Simulation summary

When the (001) tetragonal Sr3CaMn2O8 surface (space group P4mm) is calculated with RPBE, the oxygen adsorption energy calculated with the RPBE functional is 2.53 eV, the chlorine adsorption energy calculated with the RPBE functional is 0.24 eV and the DFT-RPBE ΔΔE_ads(O − Cl) is 2.28 eV. When Li2HgSiO4 (space group Pmn21) is calculated with r2SCAN+rVV10, the formation energy from the elements is -2.17 eV per atom. When triclinic Ga2Si2O7 (space group P-1) is calculated with DD-r2SCANH with spin-orbit coupling, the calculated band gap is 7.77 eV. When the (110) surface of rock-salt ZrB (space group Fm-3m) is calculated with the study of adsorption in HSE06 (starting from r2SCAN's structures), the HSE06-calculated hydrogen adsorption energy ΔE_H is -1.251 eV. We ran r2SCAN on the (101) orthorhombic TaGe surface (space group Pnma) and found that its surface energy per unit area is 1.31 J/m2. We ran r2SCAN+rVV10 on monoclinic Sc5O7 (space group C2/m) and found that its formation energy from the elements is -3.76 eV per atom. When the (101) monoclinic CuPd5Se8 surface (space group C2/m) is calculated with r2SCAN, the surface energy per unit area is 0.39 J/m2. When the (211) surface of BaSrTi2O6 (space group I4mm) is calculated with r2SCAN, the surface energy per unit area is 1.12 J/m2. We ran HSE06 on the neutral Te vacancy (V_{Te}) in orthorhombic CuMgInTe3 (space group C2221) (tellurium-rich environment) and found that its defect formation energy is 2.12 eV. We ran MS2 on interstitial H in BaPd4B (space group Pnma) and found that its M_tot(host cell + one H atom) − M_tot(host cell) is 0.00 μB. We ran r2SCAN+rVV10 on the (110) surface of L12 Pt3Cu (space group Pm-3m) and found that its electron work function is 5.26 eV. We ran r2SCAN on the (001) triclinic Y8Sc7SbO24 surface (space group P-1) and found that its surface energy per unit area is 1.24 J/m2. We ran r2SCAN on rhombohedral Ni6O7 (space group R-3) (remark: the magnetic order is undecided) and found that its total magnetic moment per atom is 0.15 μ_B/atom. When the (112) surface of CaNiGa4 (space group Cmcm) (no spin) is calculated with r2SCAN, the electron work function is 3.99 eV. When tetragonal Ag2MgSnTe4 (space group I-4) is calculated with r2SCAN+rVV10, the shear modulus of elasticity is 13 GPa and the E is 34 GPa. We ran r2SCAN+U on alpha-molybdenum trioxide (space group Pnma) and found that its shear modulus of elasticity is 39 GPa and its E is 90 GPa. When monoclinic Cu8Mg4Ge4PTe15 (space group Cm) is calculated with HSEsol, the formation energy from the elements is -0.34 eV per atom. We ran r2SCAN on the (110) orthorhombic NbCoRu surface (space group Imma) and found that its surface energy per unit area is 2.66 J/m2. When orthorhombic La4Co3O9 (space group Pnma) is calculated with r2SCAN (on a learned potential's structures, which DFT didn't relax again where its forces were small, with any size correction from that potential's own relaxations), the lowest energy barrier for long-range migration of interstitial Cu is 0.337 eV. When orthorhombic NbRu6Ga5 (space group Cmmm) is calculated with r2SCAN, the mass density is 10.48 g/cm3, the energy above the lowest-energy combination of other phases is -21 meV per atom, the crystal binding energy relative to isolated atoms is 5.30 eV per atom and the density of states at the Fermi level is 0.66 per eV per atom. We ran DD-RSH-CAM with spin-orbit coupling on triclinic Bi4O7 (space group P-1) and found that its calculated band gap is 2.68 eV. In the lab, Bi4O7 (P-1) shows a band gap of 1.89 eV (optical gap quoted from earlier work). When the (101) tetragonal V4C surface (space group I41/amd) is calculated with BEEF-vdW, on RPBE's structures, the E_ads(H) from BEEF-vdW is -1.15 eV. We ran HSE06 on Tb2Ti2O7 (space group Fd-3m) (remark: 4f levels left out) and found that its calculated band gap is 4.54 eV. We ran r2SCAN on rhombohedral CaHfN2 (space group R-3m) and found that its direction-averaged CLTE at room temperature (full QHA with r2SCAN) is 9.2 ppm/°C and its absolute ratio of negative- to positive-Grüneisen mode contributions to thermal expansion at room temperature, calculated with r²SCAN is 0.00 %. When ZnAlSbTe (space group R3m) (start: r²SCAN) is calculated with G0W0@r2SCAN, the smallest direct quasiparticle gap from G0W0 on top of r2SCAN is 2.29 eV and the difference between the direct and fundamental band gaps (G0W0 from r2SCAN) is 0.00 eV. When monoclinic Y3BiS6 (space group P21/m) is calculated with r2SCAN, the clamped-ion permittivity ε∞ computed with the r2SCAN functional is 7.54. When cubic Ta3Al3C (space group Fd-3m) is calculated with r2SCAN, the mass density is 10.45 g/cm3, the energy above the lowest-energy combination of other phases is 49 meV per atom, the crystal binding energy relative to isolated atoms is 6.50 eV per atom and the density of states at the Fermi level is 0.39 per eV per atom. We ran r2SCAN on the (111) surface of Sc2TiIr5B2 (space group P4/mbm) and found that its surface energy per unit area is 2.52 J/m2. We ran HSE06 on orthorhombic potassium peroxide (space group Cmce) and found that its calculated band gap is 4.14 eV. When tetragonal Y7Sn3C2 (space group I4/mmm) is calculated with r2SCAN+rVV10, the mass density is 5.61 g/cm3, the energy above the lowest-energy combination of other phases is -1 meV per atom, the crystal binding energy relative to isolated atoms is 5.52 eV per atom and the density of states at the Fermi level is 0.36 per eV per atom. When the (201) monoclinic W3Al2GeSi3 surface (space group C2) is calculated with r2SCAN, the surface energy per unit area is 2.10 J/m2. We ran r2SCAN on NiSO4 (space group Cmcm) and found that its site magnetic moment (max.) is 1.68 μB, its μ0M is 0.00 T and its energy by which FM order is favored over the best competing order is -16 meV per magnetic atom. In the lab, it shows an ordered moment of 2.1 μB (CrVO4 type, for Ni, neutron diffraction).